Computed values

Experiment gives Cr (Im-3m) a volume of 11.99 Å³/atom (diffraction). MEAM (force field) predicts that bcc Cr has a V/N of 12.0 Å³ per atom.

PBEsol gives TaTiN2 [Imm2] a V/N of 10.1 Å³ per atom.

When Ti2N (I41/amd) is measured, the volume is 12.58 Å³/atom (diffraction). PET-MAD-S 1.6 (machine-learned potential) gives delta′-Ti₂N [I4₁/amd] a V/N of 12.6 Å³ per atom.

Measurements on unstrained Zr3Ag (P4/mmm) find a volume of 20.78 Å³/atom (diffraction). PBEsol predicts that cubic Zr₃Ag [Pm3̄m] (-0.5% biaxial strain in the (001) plane) has a V/N of 20.4 Å³ per atom.

PW91 predicts that orthorhombic W₆Ir₅Pt [Pmm2] (at 5 GPa) has a V/N of 15.1 Å³ per atom.

Measurements on unstrained LaMnSi2 (Cmcm) find a volume of 18.86 Å³/atom (293 K, diffraction). SevenNet-l3i5 (machine-learned potential) predicts that orthorhombic LaMnSi₂ [Cmcm] (+3.6% biaxial strain in the (100) plane) has a V/N of 19.3 Å³ per atom.

SevenNet-l3i5 (machine-learned potential) gives tetragonal Ba₂BiNbO₆ [I4/m] a V/N of 16.3 Å³ per atom.

PBEsol gives tetragonal Sr₂H₂ClBr [P4mm] (-0.8% uniaxial strain along [100]) a V/N of 19.9 Å³ per atom.